Al$_2$AsSb (P3m1, no. 156)
functional: DFT (PBEsol)
lattice constant a: 4.179 Å
lattice constant c: 6.883 Å

HfZrZn, (110) film, about 9 Å thick
functional: DFT (PBEsol)
lattice constant a: 4.558 Å
lattice constant b: 11.19 Å
mean distance to the nearest neighbour: 2.809 Å
height between the outermost atoms: 7.015 Å

Ta2MoCo9 (R3m)
functional: DFT (PBEsol)
lattice constant a: 5.067 Å
lattice constant c: 18.40 Å
density: 12.03 g/cm³
mean distance to the nearest neighbour: 2.449 Å
mean distance from Ta to its 12 nearest neighbours: 2.546 Å

Sn$_3$GeSi$_2$N$_8$ (C2, no. 5)
functional: DFT (PBE)
lattice constant a: 9.864 Å
lattice constant b: 7.200 Å
lattice constant c: 6.854 Å

w-BN (P6$_3$mc, no. 186), C-on-N substitution, 4.17% C substitution
functional: DFT (PBEsol)
lattice constant a: 2.547 Å
lattice constant c: 4.217 Å
mean distance from the doped site to its 4 nearest neighbours: 1.577 Å
change in volume per atom: 0.599 %

CuAlSn2O6 (R3), Zn substituting for Al, 1 in 4
functional: DFT (PBE)
lattice constant a: 5.343 Å
lattice constant c: 13.95 Å
mean distance from the doped site to its 6 nearest neighbours: 2.136 Å
change in volume per atom: 1.347 %

La3SiI5 (P-1)
functional: r2SCAN meta-GGA
lattice constant a: 8.503 Å
lattice constant b: 9.954 Å
lattice constant c: 10.09 Å
density: 4.676 g/cm³
mean distance to the nearest neighbour: 3.016 Å
shortest distance between two atoms: 2.184 Å

Cd$_5$S$_3$Se$_2$ (R3m, no. 160)
functional: DFT (PBEsol)
lattice constant a: 4.194 Å
lattice constant c: 51.45 Å

Cd$_2$SSe (R3m, no. 160), biaxial ε$_∥$ = -3% in (0001) ∥ {111}_cubic
functional: DFT (PBEsol)
lattice constant a: 4.086 Å
lattice constant c: 21.24 Å

cubic BaZrO$_3$, N-on-O substitution, 8.33% N substitution
functional: DFT (PBEsol)
lattice constant a: 4.202 Å
mean distance from the doped site to its 2 nearest neighbours: 2.125 Å
change in volume per atom: 0.827 %

KTlCr$_2$F$_6$ (Fm$\bar{3}$m, no. 225)
functional: DFT (PBEsol)
lattice constant a: 8.287 Å

GeSb$_2$Se$_2$Te$_2$ (R$\bar{3}$m, no. 166), P-on-Se substitution, on 1 of 8 sublattice sites
functional: DFT (PBEsol)
lattice constant a: 4.082 Å
lattice constant c: 37.81 Å
mean distance from the doped site to its 6 nearest neighbours: 2.815 Å
change in volume per atom: -1.107 %

Zr$_2$N (P4$_2$/mnm, no. 136), S-on-N substitution, on 1 of 8 sublattice sites
functional: r2SCAN meta-GGA
lattice constant a: 5.476 Å
lattice constant c: 3.346 Å
mean distance from the doped site to its 6 nearest neighbours: 2.444 Å
change in volume per atom: 3.547 %

Zr3CN2 (P-1), B substituting for C, 1 in 4
functional: DFT (PBE)
lattice constant a: 3.288 Å
lattice constant b: 5.701 Å
lattice constant c: 8.690 Å
mean distance from the doped site to its 6 nearest neighbours: 2.336 Å
change in volume per atom: 0.963 %

CdMnTi$_2$O$_6$ (Pc, no. 7), Al-on-Cd substitution, on 1 of 4 sublattice sites
functional: DFT (PBEsol)
remark: not the ground state
lattice constant a: 5.162 Å
lattice constant b: 5.316 Å
lattice constant c: 9.129 Å
mean distance from the doped site to its 8 nearest neighbours: 2.226 Å
change in volume per atom: -2.020 %

GeSi$_3$ (R3m, no. 160)
functional: DFT (PBE)
lattice constant a: 3.920 Å
lattice constant c: 19.19 Å

Li$_2$ClF (P4/mmm, no. 123)
functional: DFT (PBE)
lattice constant a: 3.374 Å
lattice constant c: 4.640 Å
density: 2.149 g/cm³
mean distance to the nearest neighbour: 2.320 Å
shortest distance between two atoms: 2.320 Å

AsSbSeTe$_2$ (C2, no. 5), Br-on-Se substitution (next to 2 As and 4 Sb), on 1 of 6 sublattice sites
functional: DFT (PBE)
lattice constant a: 7.442 Å
lattice constant b: 22.65 Å
lattice constant c: 4.190 Å
mean distance from the doped site to its 6 nearest neighbours: 3.261 Å
change in volume per atom: 4.180 %

HgZn3Te4 (P3m1), Al substituting for Zn (site 1 of 3), 16.7% Al
functional: r2SCAN meta-GGA
lattice constant a: 4.459 Å
lattice constant c: 14.34 Å
mean distance from the doped site to its 4 nearest neighbours: 2.676 Å
change in volume per atom: 2.035 %

SnPt$_3$S$_6$Se$_2$ (P3m1, no. 156)
functional: PBE+D3(BJ)
lattice constant a: 3.648 Å
lattice constant c: 20.06 Å

CoNiCu (P3m1, no. 156)
functional: DFT (PBEsol)
lattice constant a: 2.463 Å
lattice constant c: 6.100 Å
density: 9.386 g/cm³
mean distance to the nearest neighbour: 2.436 Å
shortest distance between two atoms: 2.422 Å

GaAlPSb (R3m, no. 160), Ge-on-P substitution, on 1 of 7 sublattice sites
functional: DFT (PBEsol)
lattice constant a: 4.075 Å
lattice constant c: 20.40 Å
mean distance from the doped site to its 4 nearest neighbours: 2.457 Å
change in volume per atom: 0.564 %

BaNbO$_3$ (P6$_3$/mmc, no. 194), Cs-on-Ba substitution (site 1 of 2), on 1 of 6 sublattice sites
functional: DFT-LDA
lattice constant a: 5.822 Å
lattice constant c: 14.13 Å
mean distance from the doped site to its 12 nearest neighbours: 2.952 Å
change in volume per atom: 1.409 %

In$_3$GaN$_4$ (P3m1, no. 156)
functional: DFT (PBE)
lattice constant a: 3.494 Å
lattice constant c: 11.38 Å

Sr$_2$HfTiO$_6$ (P4/mmm, no. 123)
functional: DFT (PBEsol)
lattice constant a: 5.631 Å
lattice constant c: 4.012 Å
density: 6.495 g/cm³
mean distance to the nearest neighbour: 2.133 Å
mean distance from Sr to its 12 nearest neighbours: 2.823 Å

LiYNCl (R3m, no. 160)
functional: DFT (PBE)
lattice constant a: 3.555 Å
lattice constant c: 18.30 Å
density: 3.614 g/cm³
mean distance to the nearest neighbour: 2.421 Å
shortest distance between two atoms: 2.254 Å

MgZnO2 (P3m1), Ga substituting for Zn (site 3 of 3), 11.1% Ga
functional: DFT-LDA
lattice constant a: 3.231 Å
lattice constant c: 15.35 Å
mean distance from the doped site to its 4 nearest neighbours: 1.878 Å
change in volume per atom: 0.832 %

TaAs (I4$_1$md, no. 109)
functional: DFT (PBE)
lattice constant a: 3.464 Å
lattice constant c: 11.72 Å
density: 12.08 g/cm³
mean distance to the nearest neighbour: 2.621 Å
mean distance from As to its 6 nearest neighbours: 2.629 Å
measured: a = 3.435, c = 11.641 Å (body-centred tetragonal NbAs type, literature crystal structure determination)

CuAu-ordered Ga$_2$PAs, N-on-P substitution, 12.5% N substitution
functional: DFT (PBEsol)
lattice constant a: 3.878 Å
lattice constant c: 5.492 Å
mean distance from the doped site to its 4 nearest neighbours: 2.042 Å
change in volume per atom: -3.282 %

BaSr$_3$F$_8$ (Pm$\bar{3}$m, no. 221)
functional: r2SCAN meta-GGA
lattice constant a: 5.897 Å

BaTiSe$_2$H$_2$ (Pmm2, no. 25), P-on-Se substitution (6-fold site), on 1 of 8 sublattice sites
functional: DFT (PBE)
lattice constant a: 3.674 Å
lattice constant b: 3.876 Å
lattice constant c: 7.214 Å
mean distance from the doped site to its 6 nearest neighbours: 2.696 Å
change in volume per atom: -0.911 %

Ga$_6$N$_5$P (Cm, no. 8)
functional: r2SCAN meta-GGA
lattice constant a: 17.17 Å
lattice constant b: 3.287 Å
lattice constant c: 5.374 Å